[r2SCAN+SOC] Ga6AlSb7 (P1), neutral Ga vacancy (site 4 of 6), 28-atom cell, from the pure elements (remark: doubtful: it includes the strain energy of another functional's geometry): formation energy = 2.46 eV
[BEEF-vdW] V7Pt (Im-3m), Cu substituting for Pt, 1 in 4: DOS within ~0.4 eV of EF = 1.290 states/eV per atom
[DFT-HSE06] Ga2InP3 (C2, no. 5): closest atom–atom distance = 2.362 Å
[EAM (force field)] Ni2Pd8Fe (C2/m, no. 12): B0 = 187 GPa
[DFT-PBEsol] SrLi2Se2(11-20) (P-3m1, no. 164), 10.7 Å thick: electron affinity = 2.18 eV
[DFT (LDA)] NbAuS3 (P2_1/m, no. 11), Nb-site Sn (SnNb), substituted fraction x = 1/6: calculated HOMO-LUMO gap = 0.000 eV
[DFT-r2SCAN] B1 CdS, Cd-site Sb (SbCd), x_Sb = 25%: calculated HOMO-LUMO gap = 0.000 eV
[DFT-PBEsol] Pd4Os2Ru (C2/m, no. 12): DOS within ~0.4 eV of EF = 1.038 states/eV per atom, Hill shear modulus = 132.0 GPa, E_VRH = 340.4 GPa, highest zone-center phonon frequency of the computed cell = 234.4 cm-1, energy of mixing ΔE_mix (reference states: Os3Pd4 and Ru3Pd4, both in space group C2/m) = -3.395 meV per atom, Poisson's ratio νH in the Hill approximation = 0.289
[DFT-r2SCAN] Au4Nb, (0001)-oriented film, ~12 Å slab cut parallel to the {111} planes of the cubic parent structure: DOS within ~0.2 eV of EF = 0.457 states/eV per atom
[DFT-PBEsol] Y8C3NS4 (R-3m, no. 166), neutral Y self-interstitial (Y(i)), supercell size: 32 atoms, reference: pure elements: formation energy = 5.91 eV
[optPBE-vdW] Co2FeSi (Fm-3m): DOS within ~0.4 eV of EF = 1.155 states/eV per atom, spin polarization around the Fermi energy = -67.37 %, max. atomic spin moment ms = 2.746 Bohr magnetons [measured: ordered moment 2.6 μB (L2_1 full Heusler, for Fe, 300 K, XMCD at L2)]
[r2SCAN0] MoCuO4-III, O-site H (HO) (next to 1 Cu and 2 Mo), x_H = 6.25% (remark: not the ground state): net μ_spin per cell = 3 Bohr magnetons, max. atomic spin moment ms = 0.816 Bohr magnetons
[DFT-r2SCAN] AgIr3Sr2Ge4 (C222, no. 21): DOS within ~0.4 eV of EF = 0.560 states/eV per atom
[DFT (LDA)] CaGeO3(0 0 1) (C2/c, no. 15), 8.0 Å thick: electron affinity = 3.91 eV
[r2SCAN0] Au2K4PSb (Amm2, no. 38): calculated bandgap = 2.30 eV
[DFT-HSE06] Sn2Ag8Mg(1 0 0) (C2/m, no. 12), 14.6 Å thick: work function φ = 4.30 eV
[PBEsol+SOC] Ta2VO6 (P42/mnm), (100) surface, 7.1 Å film (remark: not the ground state; doubtful: it includes the strain energy of another functional's geometry): surface energy σ = 1.19 J m-2
[DFT-HSE06] Ag4CdGe2S7 (Cc), Cl substituting for S (site 6 of 7), 1 in 14: lattice parameter a = 17.66 Å, unit-cell edge length b = 6.966 Å, c-axis length = 10.73 Å, mean dopant–neighbour distance over the 4 closest atoms = 2.781 Å, change in cell volume per atom = 1.922 %
[HISS] Rh2Ru(0 0 1) (I4/mmm, no. 139), 22.7 Å thick: DOS within ~0.2 eV of EF = 0.722 states/eV per atom
[DFT-r2SCAN] L12 Co3Ti(3 1 1) (Pm-3m, no. 221), 4.3 Å thick (remark: doubtful): surface energy σ = 2.52 J m-2
[DFT-PBEsol] Zn3Pt3Pd5 (Cm, no. 8): heat of formation = -0.32 eV/atom
[HSE06+D3(BJ)] YInSe3 (P3m1), Te substituting for Se (next to 1 In), 1 in 27: calculated width of the largest electronic gap close to EF = 1.429 eV, calculated HOMO-LUMO gap = 1.429 eV
[DFT (LDA)] CuNiCa2(11-20) (R3m, no. 160), 8.1 Å thick: work function φ = 3.27 eV
[r2SCAN+rVV10] Ir2Si (Pnma, no. 62), Si-site Ni (NiSi), substituted fraction x = 1/8 (remark: doubtful: it includes the strain energy of another functional's geometry): substitution energy = 2.09 eV
[GFN1-xTB (tight binding)] SnW3S4Se4 (Pm, no. 6), neutral Se-site vacancy (VSe) (site 1 of 4), 24-atom simulation cell (remark: doubtful: it relaxed to a cell whose proportions differ from the given one's by over 8%): DOS within ~0.4 eV of EF = 0.193 states/eV per atom
[DFT-PBEsol] Ti4Hf4C5 (R3m, no. 160), C-site Si (SiC) (site 3 of 3), substituted fraction x = 1/10: substitution energy = 1.90 eV
[rVV10] Pt4HfS4Se6 (C2/m, no. 12), 2D slab, layer number N = 1: E_vac − E_VBM = 5.82 eV
[RS-DDH] MgP2 (Pna2_1, no. 33): calculated width of the largest electronic gap close to EF = 2.174 eV, calculated HOMO-LUMO gap = 2.174 eV
[DFT-HSE06] Ga3In2As2Sb3(1 0 0) (Imm2, no. 44), 8.6 Å thick: calculated minimum direct band gap = 1.001 eV
[DFT-HSE06] Tl2YNaCl6(11-20) (R-3, no. 148), 7.5 Å thick: E_vac − E_VBM = 7.29 eV
[DFT-PBEsol] Ti2VMo2 (R-3m), (0001) surface, 13.5 Å film: work function φ = 3.60 eV
[DFT-HSE06] PrAuAl (Pnma): calculated bandgap = 0.00 eV